r2SCAN+D3(BJ) run on C4H6N2Te2Ge in #59, external pressure of 3 GPa finished: volume = 13.2 Å³ per atom
r2SCAN+rVV10 run on LaPd4Ga in #65 finished: volume = 18.0 Å³ per atom
PBEsol run on Hf2MoSi2 in #12 finished: volume = 16.7 Å³ per atom
PET-MAD-S 1.6 (machine-learned potential) run on KScS2 in #5 finished: volume = 35.2 Å³ per atom; vs experiment: KScS2 (R-3m): volume 22.76 Å³/atom (292 K, diffraction)